| compound | space group | case | theory | remark | result | measured |
|---|---|---|---|---|---|---|
| In3AlGa2P6 | P31m | +2% biaxial strain in the (0001) plane | GGA-PBEsol | doubtful | static dielectric constant 13.1 | - |
| spinel dimagnesium silicate | - | -0.8% uniaxial strain along [110] | HSE06@PBE | - | calculated band gap 6.94 eV | unstrained Mg2SiO4 (forsterite, Pnma): band gap 7.8 eV |
| CuAu-ordered GaP0.5As0.5 | - | -0.8% biaxial strain in the (001) plane | GGA-PBE | - | electron effective mass 0.06 electron masses | - |
| Pb2AlTaO6 | P4/mmm, #123 | - | HSE06@PBE | - | calculated smallest direct gap 2.911 eV | - |
| 3R-moly disulfide | - | +1.5% biaxial strain in the (0001) plane | PBE+D3(BJ) | - | calculated smallest direct gap 1.607 eV | - |
| β-cobalt metal | - | at 10 GPa | GGA-PBEsol | - | density of states within about 0.2 eV of the Fermi level 1.104 states/eV per atom; mean Fermi velocity 3.837 10⁵ m/s; spin polarisation near the Fermi level -71.73 %; largest spin moment on one atom 1.652 μB; Drude plasma energy (mean over directions) 7.617 eV; resistivity times mean free path, ρλ (mean over directions) 4.384 10⁻¹⁶ Ω m² | Co (P63/mmc): product of resistivity and mean free path 12.2 10⁻¹⁶ Ω m² (film, by Fuchs' model, Fuchs-Sondheimer fit of resistivity against thickness); Co (P63/mmc) at ambient pressure: plasma energy 3.97 eV (Drude fit by eye to infrared optical constants); Co (cubic close-packed (fcc), nanocrystalline, Fm-3m): ordered moment 1.8 μB (film, 21.6 nm, for Co, 300 K, SQUID magnetometry) |
| ordered Ba0.5Sr0.5GeS3 | P-6m2, #187 | - | GGA-PBE | - | volume 23.6 Å³ per atom | - |
| KLaCr2O6 | P4/mmm, #123 | at 4 GPa | GGA-PBEsol | - | magnetic moment 0.40 μB per atom | - |
| calcite-type iron(III) borate | R-3c, #167 | - | GGA-PBE | - | lattice constant a 4.660 Å; lattice constant c 14.62 Å; density 4.153 g/cm³; mean distance to the nearest neighbour 1.519 Å | a = 4.628, c = 14.488 Å (calcite type, 298 K, X-ray powder diffraction), density 4.28 g/cm³ (trigonal, 298 K, X-ray density) |
| Zr3CN2 | P-3m1, #164 | -2% biaxial strain in the (0001) plane | GGA-PBEsol | - | density of states within about 0.2 eV of the Fermi level 0.286 states/eV per atom; energy relative to the unstrained cell 15.88 meV/atom; mean in-plane stress, positive in tension -10.45 GPa | - |
| HfTi4N5 | I4/m | -1.6% uniaxial strain along [100] | GGA-PBEsol | - | density of states within about 0.2 eV of the Fermi level 0.412 states/eV per atom | - |
| zinc blende gallium(III) antimonide | - | at 2 GPa | GW (G₀W₀@PBE) | - | calculated band gap 0.93 eV | GaSb (F-43m) at ambient pressure: band gap 0.8 eV (80 K, optical absorption edge) |
| orthorhombic Ca2Si | Pnma | - | WC | - | lowest optical phonon at the zone centre (negative if imaginary) 95.15 cm⁻¹ | - |
| Ag6AlBi | Pmm2, #25 | - | PBE+D3(BJ) | - | density of states within about 0.2 eV of the Fermi level 0.289 states/eV per atom | - |
| tetragonal perovskite barium metatitanate | - | at 4 GPa | revPBE | - | volume 13.2 Å³ per atom | BaTiO3 (P4mm) at ambient pressure: volume 12.81 Å³/atom (298 K, diffraction) |
| Ti2MoPtSi4 | Pm, #6 | - | r²SCAN | - | volume 14.6 Å³ per atom | - |
| ordered In0.25Ga0.625Al0.125N | P3m1, #156 | +1.6% biaxial strain in the (0001) plane, other dimensions held | PET-OMAD-S (machine-learned potential) | - | energy relative to the unstrained cell 7.376 meV/atom; mean in-plane stress, positive in tension 5.835 GPa | - |
| AuAgSn | R3m, #160 | - | r²SCAN | - | density 11.34 g/cm³; mean distance to the nearest neighbour 2.849 Å; lattice constant a 3.291 Å; lattice constant c 19.84 Å; mean distance from the Sn site to its 12 nearest neighbours 3.120 Å | - |
| CaPb2Bi2 | P-3m1, #164 | - | GGA-PBEsol | - | density 8.352 g/cm³; mean distance to the nearest neighbour 3.245 Å; lattice constant a 5.350 Å; lattice constant c 6.996 Å; mean distance from the Pb site to its 4 nearest neighbours 3.202 Å | - |
| Cu3Cd3P4 | P-43m, #215 | - | GGA-PBEsol | - | density of states within about 0.2 eV of the Fermi level 0.487 states/eV per atom | - |
| SrCdF4 | P4/mmm, #123 | - | GGA-PBE | - | shear modulus (Hill average) 20.84 GPa; Young's modulus (Hill average) 57.43 GPa; elastic constant C11 117.3 GPa; elastic constant C12 66.86 GPa; elastic constant C13 49.10 GPa | - |
| ordered Na0.8Li0.2Br | I4/mmm, #139 | +0.5% uniaxial strain along [001] | r²SCAN | - | energy relative to the unstrained cell 0.084 meV/atom; uniaxial stress, positive in tension 0.211 GPa | - |
| HfMoN2 | P-6m2 | +1.5% biaxial strain in the (11-20) plane | CHGNet 0.3.0 (machine-learned potential) | - | volume 10.8 Å³ per atom | - |
| wurtzite Si0.5Ge0.5 | P63mc, #186 | - | GGA-PBE | - | density 3.813 g/cm³; mean distance to the nearest neighbour 2.420 Å; lattice constant a 3.945 Å; lattice constant c 6.509 Å; mean distance from the Ge site to its 4 nearest neighbours 2.424 Å | - |